Q: What does PBEsol give for the Ti2Ga5(100) surface (space group P4/mbm, No. 127) (thickness t = 4.5 Å)?
A: The work function is 3.87 eV.

Task: estimate the MACE-MPA-0 (machine-learned potential) result for BaIrSO (space group P21/m, No. 11) (remark: doubtful: it relaxed to a cell whose proportions differ from the given one's by over 8%).
Answer: energy of formation -1.30 eV per atom

Task: estimate the optB86b-vdW result for C40 VSi2 (remark: doubtful: it includes the strain energy of another functional's geometry).
Answer: energy of formation -0.47 eV per atom
Measurements on it find a formation enthalpy of -112 kJ/mol (give or take 0.021, by high-temperature calorimetry).

Task: estimate the HISS result for a sheet of InSe3 (space group P1) (1 layer).
Answer: calculated band gap 2.25 eV

Task: estimate the PBEsol result for Rb3KZn2Pb2 (space group Pm, No. 6).
Answer: energy of formation -0.09 eV per atom

Q: What does r²SCAN+D3(BJ)-ATM give for a neutral H interstitial in Cu4Al3 (space group R-3) (28-atom cell, Al-rich)?
A: The defect formation energy is 1.30 eV.

Task: estimate the r2SCAN result for the In2TeS4(100) surface (space group I4/m, No. 87) (thickness t = 3.6 Å).
Answer: calculated band gap 0.00 eV

Q: What does PBEsol give for the Hf2Ru(110) surface (space group P4/mmm, No. 123) (thickness t = 4.5 Å)?
A: The calculated band gap is 0.00 eV.

Q: What does rVV10 give for a freestanding sheet of Al3B5N5P3 (space group Cm, No. 8) (1-layer) (remark: doubtful)?
A: The ionization potential is 5.04 eV.

Task: estimate the PBEsol+D3 result for the (100) surface of Al2BP2As (space group I-4m2) (3.6 Å film).
Answer: electron affinity 3.59 eV

Task: estimate the HSE12 result for a Pb atom occupying a Ga lattice site (site 2 of 2) in Ga3Al4BN8 (space group Cm, No. 8) (1 out of 12).
Answer: calculated widest gap near the Fermi level 2.398 eV, calculated gap between filled and empty levels 1.352 eV, net spin moment of the cell 1 μB and largest spin moment on one atom 0.228 μB

Task: estimate the PBEsol result for Y8FeGa2 (space group C2/m).
Answer: volume 25.1 Å³ per atom

Q: What does r2SCAN give for a S atom occupying a Cl lattice site (2-fold site) in K2PuCl6 (space group C2/m, No. 12) (1 out of 24)?
A: The calculated gap between filled and empty levels is 0.647 eV.

Task: estimate the optB88-vdW result for the (100) surface of Ti3Ru (space group Immm) (9.2 Å film).
Answer: calculated band gap 0.00 eV

Task: estimate the r2SCAN result for the TiSiC2(100) surface (space group P-4m2, No. 115) (thickness t = 11.1 Å).
Answer: surface energy 2.12 J/m²

Q: What does OFR2 give for Ca2IrInN (space group P4/mmm)?
A: The density of states within about 0.4 eV of the Fermi level is 0.452 states/eV per atom.

Task: estimate the r2SCAN result for Cu2InFeSe4 (space group I-42m, No. 121).
Answer: density of states within about 0.4 eV of the Fermi level 0.364 states/eV per atom, spin polarisation near the Fermi level -16.67 % and largest spin moment on one atom 3.590 μB

Q: What does r2SCAN give for BaMnPtO6 (space group P312)?
A: The energy of formation is -1.61 eV per atom.

Task: estimate the r2SCAN result for the neutral Sc vacancy (site 2 of 3) in Sc5As4Se (space group Immm, No. 71) (supercell of 30 atoms).
Answer: mean outward shift of the defect site's first shell of neighbours 0.018 Å and largest shift of a host atom 0.055 Å

Q: What does optB88-vdW give for the Hf3NbC2Si2(11-20) surface (space group P3m1, No. 156) (thickness t = 4.8 Å) (remark: doubtful: it includes the strain energy of another functional's geometry)?
A: The surface energy is 2.48 J/m².

Task: estimate the SG4 result for the Nb3WMo2(001) surface (space group Imma, No. 74) (thickness t = 13.6 Å) (remark: doubtful: it includes the strain energy of another functional's geometry).
Answer: surface energy 3.05 J/m²

Q: What does PET-OMat-S (machine-learned potential) give for the Pd5Zn4Al(101) surface (space group P4/mmm, No. 123) (thickness t = 9.0 Å)?
A: The surface energy is 1.42 J/m².

Q: What does HSE06 give for a freestanding sheet of TaMo2S6?
A: The work function is 6.07 eV.

Task: estimate the r²SCAN+SOC result for a La atom occupying a Hf lattice site in HfNi2Si2 (space group I4/mmm, No. 139) (1 out of 5) (remark: doubtful: it includes the strain energy of another functional's geometry).
Answer: substitution energy 0.64 eV

Q: What does DD-RSH-CAM give for Hg substituting for Cd (next to 2 S and 2 Se) in Cd5ZnS4Se2 (space group Pmm2) (1 in 20)?
A: The calculated widest gap near the Fermi level is 2.305 eV and the calculated gap between filled and empty levels is 2.305 eV.

Q: What does PBEsol give for the (10-10) surface of Sc3FeIn3Ge2 (space group P-62m) (6.1 Å film)?
A: The surface energy is 1.17 J/m².

Task: estimate the r2SCAN result for a neutral C-on-Ti antisite in TiNbCAs (space group P-3m1) (32-atom cell).
Answer: mean outward shift of the defect site's first shell of neighbours -0.350 Å and largest shift of a host atom 0.351 Å

Q: What does PBEsol+D3 give for the GaAl4P4As(010) surface (space group Cm, No. 8) (thickness t = 3.9 Å) (remark: doubtful: it includes the strain energy of another functional's geometry)?
A: The surface energy is 0.90 J/m².

Task: estimate the HSE06 result for ScAlAs2S8 (space group P-4, No. 81).
Answer: calculated band gap 2.53 eV

Q: What does HSE06 give for the SrSn2Te3(010) surface (space group C2/m, No. 12) (thickness t = 13.7 Å)?
A: The ionization potential is 5.11 eV.

Task: estimate the r2SCAN result for the (100) surface of TaCo5 (space group Cmmm) (7.1 Å film).
Answer: work function 4.45 eV

Task: estimate the r2SCAN result for the neutral O vacancy (site 1 of 2) in Rb2PdPtO4 (space group Pm, No. 6) (supercell of 32 atoms) (remark: doubtful: the average over energy may be far from the value at the Fermi level itself, and can even change the other way).
Answer: density of states within about 0.4 eV of the Fermi level 0.702 states/eV per atom